How well do first-principles methods describe SiH (P-3m1)?

Lattice constant c. Experiment gives 5.4 Å (diffraction). Calculations give 4.933 Å with r²SCAN+D3(BJ) and 4.961 Å with r²SCAN+rVV10.

Volume. In the lab it is 17.15 Å³/atom (diffraction). Calculations give 16.57 Å³/atom with PET-MAD-S 1.6+D3(BJ) (machine-learned potential), 16.04 Å³/atom with r²SCAN+rVV10, 16.15 Å³/atom with rev-vdW-DF2, 15.38 Å³/atom with HSE06+D3, 19.94 Å³/atom with PBE, 15.95 Å³/atom with r²SCAN+D3(BJ) and 14.89 Å³/atom with LDA.

Lattice constant a. Experiment gives 3.83 Å (diffraction). Calculations give 3.861 Å with r²SCAN+D3(BJ) and 3.864 Å with r²SCAN+rVV10.